DFT results

Formula	Space group	Case	Theory	Remark	Magnetization M [μB per atom]	expt.
Ag2CuRu	P3m1	on the lattice of Ag2CuAl	revPBE	doubtful	0.17	-
hexagonal Br3CsV	P63/mmc, #194	-	LDA+U	-	0.60	-
cubic GeNiZr	F-43m, #216	lattice fixed to that of TiNiGe	MS2	-	0.00	-
hexagonal Ni3Pd	P63/mmc, #194	-	DFT (PBE)	-	0.58	Ni0.75Pd0.25 (alloy, Fm-3m): saturation moment per atom = 0.59 μB
tetragonal Cu2TaTi	P4/mmm, #123	-	DFT (PBEsol)	-	0.09	-
C15 CaNi2	-	lattice fixed to that of YNi2	r2SCAN meta-GGA	-	0.13	-
hexagonal NiSe	P63/mmc, #194	lattice fixed to that of NiS	RPBE	-	0.00	-
cubic AsCoTi	F-43m, #216	lattice fixed to that of TiCoSb	DFT (PBEsol)	-	0.00	-
cubic MgNiSb	F-43m, #216	lattice fixed to that of MgPdSb	DFT (PBEsol)	-	0.00	-
tetragonal AgAlTi2	I4/mmm, #139	-	DFT (PBE)	-	0.29	-
Heusler GaHfNi2	-	lattice fixed to that of TaNi2Ga	DFT-LDA	-	0.00	-
tetragonal MoRu3	P4/mmm, #123	lattice fixed to that of W3Mo	r2SCAN meta-GGA	-	0.84	-
cubic CoSbZr	F-43m, #216	lattice fixed to that of TiCoSb	WC	-	0.00	-
cubic ClNi	Fm-3m, #225	-	DFT (PBE)	-	0.50	-
tetragonal CuO3Zn2	I4/mmm, #139	-	DFT-LDA	-	0.00	-
rhombohedral AlNi	R-3m, #166	lattice fixed to that of AlCu	DFT (PBEsol)	-	0.00	-
cubic Cl2Ti	Fm-3m, #225	-	WC	-	0.67	-
cubic CoSn	Pm-3m, #221	-	r2SCAN meta-GGA	-	0.50	-
cubic AgCo2Ge	Fm-3m, #225	lattice fixed to that of LiCo2Ge	DFT-LDA	-	0.00	-
tetragonal AlCoNiTa	P4mm, #99	lattice fixed to that of TaRuNiAl	r2SCAN meta-GGA	-	0.56	-
B2 FeTi	-	lattice fixed to that of TiRe	DFT-LDA	-	0.00	-
cubic BiNiSc	F-43m, #216	lattice fixed to that of YNiBi	DFT-LDA	-	0.00	-
cubic perovskite BaO3Ru	Pm-3m, #221	-	r2SCAN meta-GGA	doubtful	0.46	saturation moment per atom = 0.16 μB (3C cubic perovskite)
tetragonal Cu2PtRh	I-4m2, #119	lattice fixed to that of PtAgCu2	revPBE	-	0.21	-
cubic AlCu2Mo	F-43m, #216	-	DFT (PBE)	-	0.33	-